## ordered Ge<sub>0.25</sub>Si<sub>0.75</sub> (No. 115)
hybrid DFT (HSE06) results
calculated least direct gap: 1.20 eV
density: 3.14 g/cm³
energy above competing phases: 10 meV/atom

## sodium dodecaborate (Na<sub>2</sub>B<sub>12</sub>H<sub>12</sub>) (No. 14)
hybrid DFT (HSE06) results
calculated least direct gap: 6.83 eV

## AlBaLa<sub>3</sub>MgO<sub>8</sub> (No. 26)
hybrid DFT (HSE06) results
calculated least direct gap: 4.52 eV
calculated band gap with spin-orbit coupling: 4.42 eV
density: 6.40 g/cm³
energy above competing phases: 47 meV/atom

## BaMg<sub>3</sub>O<sub>12</sub>Si<sub>4</sub> (No. 5)
hybrid DFT (HSE06) results
calculated least direct gap: 6.35 eV
calculated band gap with spin-orbit coupling: 6.32 eV

## GdScO3 (Pnma)
hybrid DFT (HSE06) results
calculated least direct gap: 6.22 eV
density: 6.65 g/cm³
energy above competing phases: 8 meV/atom
expt.: density = 6.638 g/cm³ (perovskite, from unit-cell volume)

## hexagonal yttrium indate (No. 185)
hybrid DFT (HSE06) results
calculated least direct gap: 3.87 eV

## Be<sub>2</sub>N<sub>2</sub>Sr (No. 140)
hybrid DFT (HSE06) results
calculated least direct gap: 3.18 eV
calculated band gap with spin-orbit coupling: 3.06 eV

## Na<sub>6</sub>OTe<sub>2</sub> (No. 164)
hybrid DFT (HSE06) results
calculated least direct gap: 2.46 eV

## Cd3BeTe4 (I-42m)
hybrid DFT (HSE06) results
calculated least direct gap: 2.07 eV
calculated band gap with spin-orbit coupling: 1.77 eV

## MnS<sub>2</sub>Zn (No. 156)
hybrid DFT (HSE06) results
calculated least direct gap: 3.32 eV

## KY2CuSe4 (Cmcm)
hybrid DFT (HSE06) results
calculated least direct gap: 1.92 eV
calculated band gap with spin-orbit coupling: 1.66 eV

## As<sub>2</sub>MgO<sub>6</sub> (No. 162)
hybrid DFT (HSE06) results
calculated least direct gap: 5.62 eV
density: 5.02 g/cm³
energy above competing phases: -38 meV/atom

## scheelite-type CaMoO4 (I41/a), no spin
DFT (r2SCAN) results
calculated least direct gap: 3.81 eV
expt.: CaMoO4 (I41/a): band gap = 4.76 eV (single crystal, optical absorption edge)

## CoK<sub>2</sub>Pt<sub>2</sub>S<sub>4</sub> (No. 12)
hybrid DFT (HSE06) results
calculated least direct gap: 2.12 eV
density: 5.09 g/cm³
energy above competing phases: 59 meV/atom

## Ba3InAs3 (Pnma)
hybrid DFT (HSE06) results
calculated least direct gap: 1.05 eV
calculated band gap with spin-orbit coupling: 0.96 eV

## PbAs2O6 (P-31m)
hybrid DFT (HSE06) results
calculated least direct gap: 4.24 eV

## Ca<sub>4</sub>Sb<sub>2</sub>Te (No. 122)
hybrid DFT (HSE06) results
calculated least direct gap: 2.08 eV
calculated band gap with spin-orbit coupling: 1.66 eV

## Magnéli phase O<sub>9</sub>V<sub>5</sub>
hybrid DFT (HSE06) results
calculated least direct gap: 0.89 eV
expt.: band gap = 0.2 eV

## CsNaS (No. 129)
hybrid DFT (HSE06) results
calculated least direct gap: 3.60 eV
calculated band gap with spin-orbit coupling: 3.45 eV

## magnesium metaborate (MgB<sub>2</sub>O<sub>4</sub>) (No. 60)
hybrid DFT (HSE06) results
calculated least direct gap: 7.38 eV

## BO<sub>4</sub>V (No. 82)
hybrid DFT (HSE06) results
calculated least direct gap: 4.54 eV

## Cu<sub>2</sub>S<sub>2</sub>Sr (No. 164)
hybrid DFT (HSE06) results
calculated least direct gap: 2.16 eV

## CaO<sub>6</sub>Si<sub>2</sub>Zn clinopyroxene
hybrid DFT (HSE06) results
calculated least direct gap: 6.36 eV

## SiC<sub>4</sub>H<sub>8</sub>Br<sub>4</sub> (No. 11)
hybrid DFT (HSE06) results
calculated least direct gap: 5.48 eV